Computed values

Calculations on Ta<sub>2</sub>PdS<sub>6</sub> (space group C2/m) with TASK yield a calculated E<sub>gap</sub> of 0.19 eV. When Ta2PdS6 (C2/m) is measured, the band gap is 0.82 eV (nanostructure, 3 layers).
With r²SCAN+D3(BJ), we obtain for In3Al2As3Sb2 (space group Imm2) (remark: doubtful: it includes the strain energy of another functional's geometry) an enthalpy of formation of -0.32 eV per atom.
With vdW-DF-C09, we obtain for Pt<sub>3</sub>Ir<sub>2</sub>CuAl<sub>6</sub> (space group Cmmm) an enthalpy of formation of -0.79 eV per atom.
With PET-MAD-S 1.6 (machine-learned potential), we obtain for Sn<sub>6</sub>Si<sub>3</sub>C (space group R3m) a lowest ω<sub>opt</sub>(Γ) (< 0 if imaginary) of 29.67 cm^-1.
With SG4, we obtain for Pd2CoNiGe2 (space group P-4m2) a volume of 13.2 Å³ per atom.
With DFT (r2SCAN), we obtain for MgMnRu2 (space group R-3m) (+3% biaxial strain in the (0001) plane) a volume of 14.4 Å³ per atom.
With MACE-MPA-0 (machine-learned potential), we obtain for Li<sub>2</sub>MgC<sub>2</sub>O<sub>6</sub> (space group R-3) a lowest ω<sub>opt</sub>(Γ) (< 0 if imaginary) of 112.9 cm^-1.
Calculations on ordered GaAs<sub>0.75</sub>Sb<sub>0.25</sub> (space group P-4m2) with DFT (r2SCAN) yield a Θ<sub>D</sub> (elastic) of 322.3 K.
With DFT (PBEsol), we obtain for TiBiO3 (space group Pm-3m) a DOS within ~0.2 eV of E<sub>F</sub> of 0.478 states/eV per atom, a Voigt–Reuss–Hill shear modulus of 46.91 GPa, a modulus of elasticity (Hill average) of 130.2 GPa, an elastic stiffness coefficient c<sub>11</sub> of 308.1 GPa, an elastic stiffness coefficient c<sub>12</sub> of 136.6 GPa and an elastic stiffness coefficient c<sub>44</sub> of 30.57 GPa.
Calculations on ordered W<sub>0.5</sub>Mo<sub>0.5</sub> (space group Cmme) with DFT (PBEsol) yield a volume of 15.5 Å³ per atom.
Calculations on V<sub>2</sub>Ti<sub>4</sub>C<sub>3</sub>N<sub>3</sub> (space group P3m1) with DFT (PBEsol) yield a spin polarization around the Fermi energy of 10.56 %, a Voigt–Reuss–Hill shear modulus of 121.0 GPa, a modulus of elasticity (Hill average) of 316.0 GPa, an elastic stiffness coefficient c<sub>11</sub> of 481.6 GPa, an elastic stiffness coefficient c<sub>12</sub> of 161.6 GPa and an elastic stiffness coefficient c<sub>13</sub> of 116.7 GPa.
With PBEsol+D3(BJ), we obtain for In<sub>2</sub>Ga<sub>2</sub>PAsSb<sub>2</sub> (space group Amm2) (remark: doubtful: it includes the strain energy of another functional's geometry) an enthalpy of formation of -0.07 eV per atom.
Calculations on Zr<sub>3</sub>CrSe<sub>6</sub> (space group R-3) with revTPSS yield a net magnetization of 0.40 μB per atom.
Calculations on TaRuN (space group P4/nmm) with DFT-LDA yield a calculated E<sub>gap</sub> of 0.00 eV.
With DFT (r2SCAN), we obtain for MgAuAg (space group I4mm) a DOS within ~0.2 eV of E<sub>F</sub> of 0.284 states/eV per atom and a ⟨v<sub>F</sub>⟩ of 12.20 10⁵ m/s.
Calculations on CdHg2S2Se (space group R3m) (-2.25% biaxial strain in the (0001) plane, other dimensions held) with r²SCAN+D4 yield a strain-induced change in total energy of 11.96 meV/atom and an average in-plane stress (tensile positive) of -3.186 GPa.
With hybrid DFT (HSE06), we obtain for Ir<sub>2</sub>Co<sub>3</sub>PtAl<sub>2</sub> (space group Pmmm) (+1% equibiaxial strain in (001), other strain components zero) a calculated E<sub>gap</sub> of 0.00 eV.
Calculations on chalcopyrite copper aluminium disulphide (under +2.25% shear between [100] and [001]) with hybrid DFT (HSE06) yield a calculated lowest direct band-gap energy E<sub>dir</sub> of 3.183 eV, a hole effective mass (harmonic mean over directions) of 0.783 mₑ, a strain-induced change in total energy of 1.493 meV/atom and a tangential stress of 1.131 GPa. Measurements on unstrained CuAlS2 (I-42d) find a band gap of 3.45 eV and a hole mass of 1.1 m_e (single crystal, heavy holes, topmost valence band V1, from exciton translation mass 1.0-1.3, exciton reflectivity analysis).
With DFT (PBEsol), we obtain for Ca<sub>2</sub>AlBiO<sub>6</sub> (space group Fm-3m) an enthalpy of formation of -2.26 eV per atom.
With PET-MAD-S 1.6 (machine-learned potential), we obtain for RaAgSF (space group P4/nmm) a Voigt–Reuss–Hill shear modulus of 18.22 GPa, a modulus of elasticity (Hill average) of 48.70 GPa, an elastic stiffness coefficient c<sub>11</sub> of 86.94 GPa, an elastic stiffness coefficient c<sub>12</sub> of 27.71 GPa, an elastic stiffness coefficient c<sub>13</sub> of 39.73 GPa and an elastic stiffness coefficient c<sub>33</sub> of 61.48 GPa.
With DFT (r2SCAN), we obtain for MgZn<sub>3</sub>W<sub>4</sub>S<sub>16</sub> (space group C2) a CBM effective mass of 0.63 mₑ.
With TASK, we obtain for C<sub>4</sub>F<sub>6</sub> (space group R-3m) (P = 3 GPa) a calculated E<sub>gap</sub> of 6.92 eV.
With hybrid DFT (HSE06), we obtain for CrTiF5 (space group Immm) a net magnetization of 0.71 μB per atom. In the lab, CrTiF5 (C2/c) shows a saturation moment per atom of 0.254 μB (spontaneous, extrapolated to 0 K).
Calculations on Cs<sub>2</sub>TiClBr<sub>5</sub> (space group I4mm) with hybrid DFT (HSE06) (remark: doubtful) yield a CBM effective mass of 2.31 mₑ.